Formula, Space group, System, Functional, Cell volume per atom [Å³ per atom], expt.
NaCl-type cadmium selenide, -, -, DFT-LDA, 21.7, CdSe (P63mc): volume 28.05 Å³/atom (diffraction)
perovskite zinc metagermanate, Pnma, -, r²SCAN, 9.3, -
nickel trialuminide (NiAl3), R-3m, -, DFT-LDA, 13.6, -
lithium gallium oxide (LiGaO2), P4/mmm, -, SevenNet-l3i5+D3(BJ) (machine-learned potential), 8.4, LiGaO2 (Pna21): volume 10.75 Å³/atom (diffraction)
RuNiSi4, R-3m, -, GGA-PBEsol, 14.0, -
O8 Si3 Ti1, P3, -, SevenNet-0+D3(BJ) (machine-learned potential), 17.4, -
C1 N1 Ti1 V1, Cm, -, r²SCAN, 9.3, -
Co4 Mo1 W1, F-43m, -, GGA-PBEsol, 11.6, -
digallium tritelluride (Ga2Te3), Cc, -, GGA-PBE, 33.6, -
Ge1 Hf2 Si3 Zr2, Pm, +1.2% (001) biaxial strain, PET-MAD-S 1.6 (machine-learned potential), 17.8, -
Bi1 Ga1 H6, Fm-3m, -, PET-OMAD-S (machine-learned potential), 14.0, -
rocksalt cadmium sulphide, Fm-3m, -, TPSS, 20.6, CdS (F-43m): volume 24.81 Å³/atom (diffraction)
cobalt antimony sulfide (CoSbS), P213, -, GGA-PBEsol, 15.9, CoSbS (Pmn21): volume 17.15 Å³/atom (diffraction)
Co1 Fe2 Ni1, P4/mmm, -0.5% (001) biaxial strain, DFT-LDA, 10.0, -
Si4 Ti1 W1, Amm2, under uniaxial strain of -1.2% in the [001] direction, GGA-PBEsol, 13.7, -
C1 Si5 Sn2, Cmm2, under uniaxial strain of -2% in the [100] direction, DFT-LDA, 19.7, -